Q: What does PBEsol give for LaCuAl2Ga (I4mm) (+1.5% biaxial strain in the (001) plane)?
A: The DOS within ~0.2 eV of EF is 0.299 states/eV per atom, the strain energy is 3.186 meV per atom and the average in-plane normal stress (+ tensile, − compressive) is 1.881 GPa.

Task: estimate the r2SCAN+rVV10 result for Mo3Co3Al2 (R32) (at 12 GPa).
Answer: cell volume per atom 12.5 A^3/atom

Task: estimate the SCAN+rVV10 result for Ba2YTaO6 (I4/m, No. 87).
Answer: computed minimum direct band gap 4.080 eV
As measured, Ba2YTaO6 (Fm-3m) has a band gap of 4.6 eV (powder, diffuse reflectance).

Task: estimate the PBEsol result for Li2SrI4 (C2/m, No. 12).
Answer: static dielectric constant 6.3